DFT results

[r2SCAN meta-GGA] Sc5Sb4Se [Immm]: calculated E_gap = 0.0 eV
[r2SCAN meta-GGA] stannite-type Cu2ZnGeTe4: calculated E_gap = 0.0 eV
[HSE12] ordered Ge0.2Si0.8C [No. 156], with the lattice vectors of SnSi4C5: calculated E_gap = 2.8 eV
[HSE06 hybrid DFT] In3Ga5Sb5As3 [No. 25]: calculated E_gap = 0.3 eV
[HSE06 hybrid DFT] Pt3Cu7 [No. 8]: calculated E_gap = 0.0 eV
[HSE06+D3(BJ)] SbF4 [No. 1]: calculated E_gap = 5.0 eV
[HSE06 hybrid DFT] Ge4RuP4 [No. 1], -2.25% uniaxial deformation along [100] (remark: doubtful: the k-points may have missed a band edge, or a crossing of bands): calculated E_gap = 1.8 eV
[r2SCAN meta-GGA] BaSrSe2O8 [P-3m1], on the lattice of BaSrS2O8: calculated E_gap = 4.7 eV
[LDA+U] trirutile-type NiTa2O6: calculated E_gap = 2.7 eV
[evGW@r2SCAN] PbH4 [No. 15], at 2 GPa: calculated E_gap = 6.0 eV
[DFT (PBEsol)] ReNi2Pd2Cu3 [No. 99]: calculated E_gap = 0.0 eV
[LAK] Li2CaZrAs4 [P4mm], +0.75% biaxial strain in the (110) plane: calculated E_gap = 0.0 eV
[TASK] Li2HgSiS2Se2 [No. 42]: calculated E_gap = 2.3 eV
[SCAN] Y2BiO2 [I4/mmm]: calculated E_gap = 0.0 eV [expt.: band gap 0 eV (a metal, no gap)]
[MS1] Zn6SSe2Te3 [No. 25]: calculated E_gap = 1.2 eV
[HSE06 hybrid DFT] WNI, 2D sheet: calculated E_gap = 0.0 eV
[HSE06 hybrid DFT] Nb3Mo3PbGe [R3], +2% uniaxial strain along [0001]: calculated E_gap = 0.0 eV
[mTASK] NaTaO2 [No. 194]: calculated E_gap = 2.4 eV
[HSE12+SOC] PtAg3 [P63/mmc], started as P63/mmc: calculated E_gap = 0.0 eV
[LAK] Ta4MoRuC2N4 [No. 8]: calculated E_gap = 0.0 eV
[OFR2] AgCu8 [No. 162]: calculated E_gap = 0.0 eV
[HSE06 hybrid DFT] SnC2N2S2 [P-1]: calculated E_gap = 3.1 eV [expt.: optical gap 3.37 eV (powder, diffuse reflectance)]
[AM05] PtCu3Al6 [No. 156], +1.2% (0001) biaxial strain: calculated E_gap = 0.0 eV
[DFT-LDA] InRhCo2C [No. 123], with the lattice vectors of MgRhCo2C: calculated E_gap = 0.0 eV